Simulation summary

1T-tin diselenide
functional: r2SCAN+rVV10, corrected for spin-orbit coupling
E_form: -0.4 eV per atom
measured: formation enthalpy = -124.7 kJ/mol (298 K)

Ni2P (space group P-62m)
functional: r2SCAN0
E_form: -0.4 eV per atom
measured: formation enthalpy = -44 kcal/mol, or -0.636 eV/atom (298 K)

D022 vanadium trialuminide
functional: BLYP
E_form: -0.3 eV per atom
measured: formation enthalpy = -111 kJ/mol (at 298 K, by calorimetry)

zinc-blende mercury telluride
functional: optB88-vdW
E_form: -0.1 eV per atom
measured: formation enthalpy = -7.6 kcal/mol, or -0.165 eV/atom (298 K)